Computed values

Pb$_{2}$FeO$_{3}$F (P4/nmm, #129) by PBE+U => lattice parameter a 3.963 Å, length of lattice vector c 13.38 Å
WTi2VO8 (Cmm2) by r2SCAN+rVV10 => electronic density of states near the Fermi level (within about 0.4 eV) 0.305 states/eV per atom, DOS spin polarization near E$_{F}$ 73.88 %, maximum site-projected spin moment 1.896 μ_B
Fe$_{3}$CoPdNi (Amm2, #38), uniaxial strain ∥ [001]: +0.75% by EAM (force field) => strain-induced change in total energy 0.101 meV/atom, uniaxial stress (tension positive) 0.365 GPa
La2Ti2O7 (Cmc21), +2.4% shear strain between [010] and [100] by r2SCAN+SOC (remark: doubtful) => m$_{h}$* (harmonic average over directions) 3.537 m_0
vacancy-ordered double perovskite PdCs₂I₆, +1% strain applied along the [110] axis by PBEsol => wavenumber of the lowest-lying optical phonon at the Brillouin zone centre (negative if imaginary) 29.12 1/cm
SrCaTe$_{2}$ (R-3m, #166) by MACE-MPA-0 (machine-learned potential) => heat of formation -1.72 eV per atom
FeCo$_{2}$Ni$_{3}$ (P2/m, #10) by LDA => net magnetic moment μ 1.24 μB per atom
zinc-blende gallium nitride, uniaxial strain ∥ [001]: +2.4% by PBE => wavenumber of the lowest-lying optical phonon at the Brillouin zone centre (negative if imaginary) 503.9 1/cm
Sr$_{2}$FeTaO$_{6}$ (P4/mmm, #123), uniaxial strain ∥ [100]: -1.6% by r2SCAN => volume 12.6 A^3/atom; vs observed: unstrained Sr2FeTaO6 (P21/c): volume 12.57 Å³/atom (diffraction)
Mg$_{2}$ZnO$_{3}$ (P-3m1, #164), biaxially strained by -1% in the (0001) plane by GW (G₀W₀@PBE) => theoretical lowest direct band-gap energy E$_{dir}$ 5.740 eV
cesium oxide (R-3m, #166), biaxially strained by -1% in the (0001) plane by PBE => lattice parameter a 4.221 Å, length of lattice vector c 22.57 Å, ρ$_{calc}$ 4.031 g/cc, mean NN distance 2.881 Å, shortest O nearest-neighbour distance 2.881 Å, distance from O to its farthest first-shell neighbor 2.881 Å; vs observed: unstrained Cs2O (R-3m): density 4.65 g/cm³; unstrained Cs2O (anti-CdCl2 type, R-3m): a = 4.269 Å
purple plague (AuAl$_{2}$), at 20 gigapascals by PBEsol => lattice parameter a 5.760 Å, ρ$_{calc}$ 8.724 g/cc, mean NN distance 2.494 Å, shortest Au nearest-neighbour distance 2.494 Å, distance from Au to its farthest first-shell neighbor 2.494 Å, relative volume change -12.10 %; vs observed: AuAl2 (C1 (fluorite or antifluorite type), Fm-3m) at ambient pressure: a = 5.99 Å; AuAl2 (C1, Fm-3m) at ambient pressure: density 7.5 g/cm³